According to HSE06, silver gallium selenide (AgGaSe2) [I-42d] (in the unit cell of AgGaS2) has a calculated minimum direct band gap of 1.858 eV. When unstrained AgGaSe2 (I-42d) is measured, the band gap is 1.8 eV.
At the HSE06 level, GeSi2Sn3 [Imm2] (-1.5% (001) biaxial strain, out-of-plane dimension fixed) shows a calculated minimum direct band gap of 1.147 eV, an E(ε) − E(0) of 6.014 meV per atom and a direction-averaged in-plane stress σ_ip (positive for tension) of -2.375 GPa.
According to HSE06, IrSiTa [F-43m] has a calculated minimum direct band gap of 2.279 eV.
At the DD-r2SCANH level, Ca2GeO6Si [Fm-3m] shows a calculated minimum direct band gap of 5.565 eV.
At the rVV10 level, AsFO [Pna2_1] (+2% [001] uniaxial strain) (remark: doubtful: it relaxed to a cell whose proportions differ from the given one's by over 8%) shows a calculated minimum direct band gap of 3.932 eV.
At the HISS+SOC level, Ba2CaSnTe4 [P2/m] shows a calculated minimum direct band gap of 2.373 eV.
According to r²SCAN, AsBaO6Sb [P312] (pressure: 4 GPa) has a calculated minimum direct band gap of 4.247 eV.
According to LDA, Mg5SSeTe3 [R3m] has a calculated minimum direct band gap of 1.506 eV.
According to HSE06, AsBeNa [P6_3/mmc] has a calculated minimum direct band gap of 2.235 eV.
According to DD-r2SCANH, O4PtTi [I4_1md] (in the unit cell of SnPtO4) has a calculated minimum direct band gap of 1.899 eV.
At the HSE06 level, AlN4Sc3 [C2/m] shows a calculated minimum direct band gap of 2.448 eV.
According to AM05, Mg2S5Zn3 [R3m] (+3.38% shear, axes [1-100] and [11-20]) has a calculated minimum direct band gap of 2.237 eV.
At the LDA level, AgCl4Cu3 [I-42m] (+0.8% equibiaxial strain in (001)) shows a calculated minimum direct band gap of 0.280 eV.
At the PBEsol+D3 level, In2S2Se [Imm2] shows a calculated minimum direct band gap of 0.265 eV.
According to HSE06+D3(BJ), SnPtS4 [P-3m1] (+3% uniaxial strain along [1-100]) has a calculated minimum direct band gap of 2.102 eV.
At the r²SCAN level, InAl2N3 [P-3m1] (at 3 GPa) shows a calculated minimum direct band gap of 3.620 eV.
At the GW (G₀W₀@PBE) level, half-Heusler TiPtGe [F-43m] (+1.6% biaxial strain in the (001) plane, other dimensions held) shows a calculated minimum direct band gap of 2.044 eV.
According to DSH, AgZn2AlS4 [I-42m] has a calculated minimum direct band gap of 3.729 eV.
According to GW (G₀W₀@HSE06), indium niobate (InNbO4) [F-43m] has a calculated minimum direct band gap of 7.093 eV.
At the HSE06 level, Mg5SSe4 [Immm] (+1.2% [010] uniaxial strain) shows a calculated minimum direct band gap of 2.748 eV.
At the r2SCAN0 level, CsMg4P3 [P4/mmm] shows a calculated minimum direct band gap of 2.885 eV.
According to DD-r2SCANH, CaH6Zr [Fm-3m] has a calculated minimum direct band gap of 5.390 eV.
At the HSE06+D3(BJ) level, t-selenium (+1% [0001] uniaxial strain) shows a calculated minimum direct band gap of 1.531 eV. When unstrained Se (P3221) is measured, the smallest direct gap is 1.95 eV (at an unstated temperature).
At the HSE06 level, CdHgSe3Zn [Pmm2] shows a calculated minimum direct band gap of 1.023 eV.
According to DD-r2SCANH, AsBePSn [I2_12_12_1] has a calculated minimum direct band gap of 1.583 eV.
According to LDA, InPOS3 [P1] has a calculated minimum direct band gap of 2.490 eV.
At the MS-B86bl level, h-boron nitride [P6_3/mmc] (pressure: 8 GPa) shows a calculated minimum direct band gap of 4.762 eV. Experimentally, BN (hexagonal (layered), P63/mmc) has a smallest direct gap of 6.42 eV (film, 300 K, photocurrent excitation spectroscopy).
At the LDA level, CuGa3P2S2 [P-4m2] shows a calculated minimum direct band gap of 0.608 eV.
At the HSE06 level, Al3P2Sb [P3m1] (-0.8% [11-20] uniaxial strain) shows a calculated minimum direct band gap of 1.427 eV.
According to LDA, InScAl3Sb5 [Imm2] has a calculated minimum direct band gap of 0.651 eV.
At the DD-r2SCANH level, AgScSeTe [R-3m] (pressure: 0.5 GPa) shows a calculated minimum direct band gap of 1.992 eV.
According to HISS, O9Pb3Ti2Zr [P4mm] has a calculated minimum direct band gap of 4.346 eV and a hole effective mass m_h* harmonically averaged over directions of 0.519 m_0.